Calculated properties

r2SCAN run on ordered Sn0.1Si0.4Ge0.5 [#44], +4.5% shear strain between [100] and [001] finished: computed smallest direct gap = 0.358 eV
PET-OMAD-S (machine-learned potential) run on B5AlP5As [P3m1] finished: elastic modulus C44 = 77.77 GPa, ν_VRH = 0.217, Vickers hardness H_V from an empirical formula = 14.14 GPa, polycrystalline longitudinal sound velocity = 8.889 km/s, v_t (polycrystal) = 5.343 km/s, Θ_D (elastic) = 746.1 K
mBEEF run on Kr [#225] finished: m_e* = 0.54 m0 [experiment: Kr (solid, Fm-3m): electron mass 0.5 m_e (from Wannier series of methyl iodide impurity, impurity absorption spectra)]
rev-vdW-DF2 run on SnSi4C3Ge2 [#44], +1% biaxial strain in the (100) plane finished: cell volume per atom = 16.4 Å3/atom
MACE-MPA-0 (machine-learned potential) run on AgZn5 [#65], -2.25% uniaxial strain along [010] finished: cell volume per atom = 15.2 Å3/atom
r2SCAN run on ordered Hf0.8Zr0.2Se2, nanosheet finished: computed smallest direct gap = 1.628 eV
HSE06 run on La4SnPbO10 [#10], +4.5% uniaxial strain along [010] finished: first-shell Sn bond distance (max.) = 2.212 Å, ⟨ε_⊥⟩ = -1.511 %
PBEsol run on beta-TaNO [P21/c], at 15 GPa finished: harmonic mean of the directional hole effective masses = 1.305 m0
DD-r²SCANH run on Cs2UO4 [#65], +3% uniaxial strain along [100] finished: computed smallest direct gap = 5.972 eV
GFN1-xTB (tight binding) run on Ti6O [#162], -1.2% biaxial strain in the (11-20) plane finished: cell volume per atom = 15.6 Å3/atom [experiment: unstrained Ti6O (P-31m): volume 15.43 Å³/atom (diffraction)]
PBEsol run on Y2MnFe3Ge4 [#21] finished: average DOS within approximately ±0.2 eV of the Fermi level = 0.891 states/eV per atom, spin polarization near E_F = -50.34 %, maximum spin magnetic moment on a single atom = 2.215 μ_B
rVV10 run on CH4N2O [P-421m], at 3 GPa finished: cell volume per atom = 8.0 Å3/atom [experiment: CH4N2O (P-421m) at ambient pressure: volume 9.11 Å³/atom (293 K, diffraction)]
MACE-MPA-0 (machine-learned potential) run on Pd4Cu5 [#71] finished: lowest zone-center optical phonon frequency (negative if imaginary) = 32.67 1/cm
HSE06 run on Hf5TiRh8In2 [#10], -2.4% biaxial strain in the (100) plane finished: computed band-gap energy = 0.00 eV
PET-OMat-S (machine-learned potential) run on SmFeSn [#129] finished: E_form = -0.30 eV atom⁻¹
SevenNet-0 (machine-learned potential) run on Ti3Ge2SiN8 [#160] finished: elastic modulus C44 = 96.93 GPa, ν_VRH = 0.289, polycrystalline longitudinal sound velocity = 8.614 km/s, v_t (polycrystal) = 4.691 km/s, Θ_D (elastic) = 716.1 K
GAM run on Sc2GeTe4 [#227] finished: E_form = -0.53 eV atom⁻¹
r2SCAN run on ScRhCoSi2 [#5], +0.5% uniaxial strain along [100] finished: length of lattice vector a = 5.508 Å, unit-cell parameter b = 16.38 Å, lattice parameter c = 5.550 Å, density ρ = 6.026 g/cm3, avg. NN distance r_NN = 2.395 Å, shortest bond length from Si to its first coordination sphere = 2.221 Å
PBEsol run on Co3Pt4Cu5 [#156] finished: length of lattice vector a = 2.636 Å, lattice parameter c = 25.29 Å, density ρ = 13.91 g/cm3, avg. NN distance r_NN = 2.520 Å, shortest bond length from Co to its first coordination sphere = 2.382 Å, first-shell Co bond distance (max.) = 2.636 Å
PET-OMat-S+D3(BJ) (machine-learned potential) run on Cd2Hg3Te5 [I-4m2] finished: E_form = -0.19 eV atom⁻¹
PBEsol run on MgGaAlS3Se [#9] finished: m_e* = 0.22 m0
r2SCAN run on V3Se [#121], +1.5% uniaxial strain along [001] finished: average DOS within approximately ±0.4 eV of the Fermi level = 0.844 states/eV per atom, strain energy per atom = 1.937 meV/atom, uniaxial stress (tension positive) = 2.908 GPa
TPSSh run on In2AlSb2As [Cm] finished: computed band-gap energy = 0.70 eV
r2SCAN run on YRu3AlSn [#187] finished: length of lattice vector a = 5.593 Å, lattice parameter c = 4.022 Å, density ρ = 8.197 g/cm3, avg. NN distance r_NN = 2.665 Å
PBEsol run on Zr2N2Te [#71] finished: k at 193 nm = 1.618
HSE06 run on HfTaRu2O8 [#12] finished: magnetization M = 0.25 Bohr magnetons per atom
vdW-DF3-opt1 run on Hf3Sb4 [#139] finished: computed band-gap energy = 0.00 eV
BEEF-vdW run on RuCoNi2Si8 [#166], -3% uniaxial strain along [1-100] finished: average DOS within approximately ±0.4 eV of the Fermi level = 0.271 states/eV per atom
PBEsol run on La2Sc2HfZrPt4 [#21] finished: compression modulus = 116 GPa
PET-MAD-S 1.6 (machine-learned potential) run on Cs4Rb2SbP [#187] finished: elastic modulus C44 = 4.81 GPa, ν_VRH = 0.302, polycrystalline longitudinal sound velocity = 2.248 km/s, v_t (polycrystal) = 1.197 km/s, Θ_D (elastic) = 108.9 K
optB88-vdW run on Mg3HgS4 [P-43m] finished: lowest zone-center optical phonon frequency (negative if imaginary) = 53.47 1/cm
HSE06 run on Rb2K2CdBi2 [#166], +2% biaxial strain in the (10-10) plane, other dimensions held finished: computed smallest direct gap = 0.840 eV